Calculated properties

PET-MAD-S 1.6 (machine-learned potential) gives Cs$_{2}$TiCl$_{6}$ (cesium hexachlorotitanate) (space group Fm$\bar{3}$m) a volume of 30.4 Å³/atom. As measured, it has a volume of 29.64 Å³/atom (diffraction).